First-principles data

Mn2SbBi in R-3m | rSCAN | mean density of states in a window of roughly ±0.2 eV centred on E_F 0.285 states/eV per atom | average Fermi velocity 8.929 10⁵ m/s | spin polarization around the Fermi energy 64.50 % | largest local magnetic moment (spin contribution) 4.120 Bohr magnetons
MnCo₃Fe₂Ni₂ in #115 | PBEsol+DMFT (remark: not the ground state) | largest long-lived d-shell local moment in the paramagnetic state 2.428 Bohr magnetons | instantaneous d-shell moment (maximum over sites) 2.968 Bohr magnetons
CaPd₂SiP in #107, under uniaxial strain of -0.5% in the [100] direction | MS0 | mean density of states in a window of roughly ±0.2 eV centred on E_F 0.420 states/eV per atom
La₃Pt₂AuIn₃ in #189 | HSE (remark: without LO-TO splitting) | highest optical phonon frequency at Γ 149 cm-1
Y₂HfIr₃ in #123 | PET-MAD-S 1.6 (machine-learned potential) | B_0 147 GPa
Mn2AlIn in P4/mmm | SevenNet-0 (machine-learned potential) | VRH shear modulus G 28.65 GPa | E_VRH 74.85 GPa | elastic stiffness constant C11 95.85 GPa | elastic stiffness constant C12 32.01 GPa | elastic stiffness constant C13 61.42 GPa | elastic stiffness constant C33 83.76 GPa
CsPrCdSe3 in Cmcm, -2% biaxial strain in the (001) plane | GGA-PBEsol | cell volume per atom 30.9 Å³ per atom; vs measured: unstrained CsPrCdSe3 (Cmcm): volume 32.43 Å³/atom (153 K, diffraction)
Zr₆C in #162 | r²SCAN | ρ_calc 6.238 g/cm^3 | average nearest-neighbour interatomic distance 2.280 angstrom | length of lattice vector a 5.716 angstrom | lattice parameter c 5.262 angstrom | average first-shell bond length around the Zr site 2.280 angstrom
VCu in P4/mmm, on the lattice of VNi | HSE | mean density of states in a window of roughly ±0.2 eV centred on E_F 0.682 states/eV per atom | average Fermi velocity 5.219 10⁵ m/s
Ba₂GaNbO₆ in #123, -2.4% strain along [100], no Poisson relaxation | HSE | calculated minimum direct band gap 2.540 eV | elastic strain energy 8.077 meV/atom | uniaxial stress (+ tensile, − compressive) -8.580 GPa
Ba₇Bi₃N₂ in #139 | optB88-vdW (remark: doubtful: it includes the strain energy of another functional's geometry) | heat of formation -1.10 eV per atom
MgIn₂GeN₄ in #121 | PET-OMat-S (machine-learned potential) | elastic stiffness constant C44 95.19 GPa | ν_H 0.281 | polycrystalline longitudinal sound velocity 6.197 km s⁻¹ | polycrystalline shear wave velocity 3.418 km s⁻¹ | Debye temperature Θ_D from the average sound velocity 470.2 K
AlSb in Cmcm | PET-OMat-S (machine-learned potential) | VRH shear modulus G 10.91 GPa | E_VRH 29.79 GPa | energy difference ΔE with respect to the Pa3̄ phase 63.00 meV/atom | ν_H 0.366 | polycrystalline longitudinal sound velocity 3.207 km s⁻¹ | polycrystalline shear wave velocity 1.476 km s⁻¹; vs measured: AlSb (F-43m): Young's modulus 83 GPa (polycrystal, 298 K), Poisson's ratio 0.268 (isotropic average of measured elastic constants), longitudinal speed of sound 4.85 km/s (298 K), transverse speed of sound 2.84 km/s; AlSb (zincblende, F-43m): shear modulus 31.1 GPa (isotropic polycrystal average)
CoAg in P4/nmm, on the lattice of CoPt | HISS | net magnetization 0.97 μB/atom
SiGeO₄ in #14 | SCAN (remark: doubtful: it includes the strain energy of another functional's geometry) | heat of formation -2.39 eV per atom
In₃Ga₄SbAs₆ in #8, biaxially strained by +2% in the (001) plane | r²SCAN | elastic strain energy 8.114 meV/atom | mean biaxial stress (tension positive) 2.502 GPa
Ta2Se3 in P21/m, -0.75% biaxial strain in the (100) plane | AM05 | mean density of states in a window of roughly ±0.2 eV centred on E_F 0.412 states/eV per atom
SnGeO₃ in #11 | rSCAN | calculated minimum direct band gap 2.329 eV
SrMg₂Ag₄ in #139, under uniaxial strain of +2% in the [110] direction | PET-OMat-S (machine-learned potential) | elastic strain energy 1.562 meV/atom | uniaxial stress (+ tensile, − compressive) 1.143 GPa
Nb2Mn3Al in Cmmm | PET-OMat-S (machine-learned potential) | heat of formation -0.19 eV per atom
27H-carborundum, under uniaxial strain of -0.5% in the [112̄0] direction | GGA-PBEsol (remark: doubtful) | effective mass of electrons 0.45 m₀; vs measured: unstrained SiC (phase not stated): electron mass 0.6 m_e (mean value)
HfMnRhCo in #216 | r²SCAN | elastic stiffness constant C12 143.5 GPa | elastic stiffness constant C44 94.86 GPa | largest local magnetic moment (spin contribution) 3.848 Bohr magnetons | ν_H 0.323 | polycrystalline longitudinal sound velocity 4.887 km s⁻¹ | polycrystalline shear wave velocity 2.497 km s⁻¹
PuIr₃B₂ in #191, biaxially strained by +1.6% in the (0001) plane | GGA-PBEsol | net magnetization 0.86 μB/atom
AgNaIn₂S₄ in #121 | PET-OMat-S (machine-learned potential) | cell volume per atom 26.2 Å³ per atom
ZrSn2S4Se2 in Cm, +1.6% uniaxial strain along [010] | CAM-B3LYP | calculated minimum direct band gap 4.410 eV
Nb₂S₂SeTe in #6 | HSE (remark: doubtful: it includes the strain energy of another functional's geometry) | heat of formation -0.97 eV per atom
CuAu-ordered InGaP₂ in #115, biaxially strained by -2.4% in the (001) plane | GFN1-xTB (tight binding) | cell volume per atom 23.5 Å³ per atom
NbAg4 in I4/m | TPSS (remark: doubtful: it includes the strain energy of another functional's geometry) | heat of formation 0.30 eV per atom
CuTeAsSe in #160 | r²SCAN | heat of formation -0.01 eV per atom
C₁₆H₁₆N₂S₄ in #2 | r2SCAN+D3(BJ)-ATM (remark: doubtful) | directional harmonic mean hole mass ⟨1/m_h*⟩⁻¹ 7.168 m₀
Zn₂SSe in #8, +1% strain along [100], no Poisson relaxation | GGA-PBEsol | directional harmonic mean hole mass ⟨1/m_h*⟩⁻¹ 0.345 m₀ | elastic strain energy 0.632 meV/atom | uniaxial stress (+ tensile, − compressive) 1.179 GPa
X2-yttrium oxyorthosilicate in #15, biaxially strained by +1% in the (001) plane | r²SCAN | cell volume per atom 13.6 Å³ per atom; vs measured: unstrained Y2SiO5 (C2/c): volume 13.83 Å³/atom (diffraction)